Simulation summary

crystal; symmetry; case; functional; remark; result; measured
ordered Ba0.375Sr0.625Sn2; No. 6; -; HSE06; doubtful: the gap is so narrow that the bands may be crossed or inverted; theoretical E_g^dir 0.387 eV; -
BiY2SbO8; No. 65; -; PBE0-1/3; -; theoretical E_g^dir 3.335 eV; -
Zn2CdSe3; No. 44; under 4 GPa pressure; HSE06; -; theoretical E_g^dir 2.182 eV; -
ordered Mg0.5Zn0.5Se; No. 122; -; DD-PBE0; -; theoretical E_g^dir 3.098 eV; -
Cd2BeO3; No. 44; using the BeMg2O3 cell parameters; PBEsol; -; theoretical E_g^dir 0.666 eV; -
ordered Cd0.75Zn0.25O; No. 6; +5.4% shear deformation between [001] and [010]; SOGGA11-X; -; theoretical E_g^dir 3.175 eV; unstrained Cd0.75Zn0.25O (alloy, Fm-3m): optical gap = 2.8 eV
ordered MgS0.5Se0.5; No. 122; (001) biaxial strain, ε = -1%; HSE06; -; theoretical E_g^dir 4.058 eV; -
CdSiF6; No. 148; -; DD-PBE0; -; theoretical E_g^dir 11.59 eV; -
NaYRuH6; F-43m; -2.4% biaxial strain in the (111) plane; HSE06; -; theoretical E_g^dir 4.032 eV; -
Ga4InP2As3; No. 160; under 4 GPa pressure; PBEsol+D3(BJ); -; theoretical E_g^dir 0.763 eV; -
LiPbF3; R3m; -; LDA; -; theoretical E_g^dir 4.002 eV; -
Zn5Cd2Se7; No. 160; using the Cd2Zn5S7 cell parameters; HSE06; -; theoretical E_g^dir 2.220 eV; -
Cd5S4Se; R3m; at 4 GPa; HSE06; -; theoretical E_g^dir 1.817 eV; -
CdMgSTe; No. 160; -; GW (G0W0 from r2SCAN); -; theoretical E_g^dir 1.959 eV; -
beta-Mo2HfO8; No. 15; +3% [100] uniaxial strain; HSE06; -; "theoretical E_g^dir 4.558 eV; E_strain 3.418 meV/atom; applied uniaxial stress (σ > 0 for tension) 2.800 GPa"; -
ordered Mg0.5Zn0.5Te; No. 115; (001) biaxial strain, ε = -2.25%; DD-RSH-CAM; -; theoretical E_g^dir 3.040 eV; -
MoZnO4; No. 13; -1.5% [001] uniaxial strain; TASK; -; theoretical E_g^dir 3.168 eV; unstrained MoZnO4 (P2/c): band gap = 3.17 eV (powder, diffuse reflectance)
TiPbF6; No. 225; +1.5% [001] uniaxial strain; PBEsol; -; theoretical E_g^dir 3.945 eV; -
arsenopyrite-type RuSbTe; -; -; DD-RSH-CAM+SOC; -; theoretical E_g^dir 1.396 eV; band gap = 0.5 eV
ZnCu2GeSeSTe2; No. 8; -; HSE06; doubtful; theoretical E_g^dir 0.579 eV; -
Al2In4AsSb5; No. 156; -; HISS; -; "theoretical E_g^dir 0.575 eV; orientationally averaged effective hole mass (harmonic average) 0.148 m₀"; -
AlGa3S4; C2; -; HSE06; -; "theoretical E_g^dir 2.463 eV; orientationally averaged effective hole mass (harmonic average) 0.693 m₀"; -
Hg3Cd3Se2S4; No. 8; -; PBEsol; doubtful: the gap is so narrow that the bands may be crossed or inverted; theoretical E_g^dir 0.058 eV; -
Ca2Cs4Te3S; No. 8; +4.5% shear deformation between [001] and [010]; HSE06; -; theoretical E_g^dir 3.246 eV; -
Rh4TiHf3Sb4; No. 215; -; EV93; -; theoretical E_g^dir 1.027 eV; -
PoO2; No. 225; -; HSE06; -; theoretical E_g^dir 4.314 eV; -
Na3As-type Na3Sb; -; under 8 GPa pressure; r2SCAN; -; theoretical E_g^dir 1.731 eV; Na3Sb (hexagonal, P63/mmc): band gap = 1.1 eV (n-type photocathode)
Ti2Sn3C5; P3m1; -; WC; -; theoretical E_g^dir 1.554 eV; -
MgLaCuP2; P3m1; -; HSE06; -; "theoretical E_g^dir 1.881 eV; orientationally averaged effective hole mass (harmonic average) 0.357 m₀; G_VRH 47.63 GPa; Hill-averaged Young's modulus 118.9 GPa; stiffness matrix element C11 150.0 GPa; stiffness matrix element C12 40.01 GPa"; -
ordered Sc0.5Al0.5N; No. 115; (110) biaxial strain, ε = +2%; DD-RSH-CAM; -; theoretical E_g^dir 4.833 eV; -
Al3GaIn4Sb8; No. 115; -; HSE06; -; theoretical E_g^dir 0.943 eV; -
Sr2YInAg2Se6; Cm; -; HSE06; -; theoretical E_g^dir 1.265 eV; -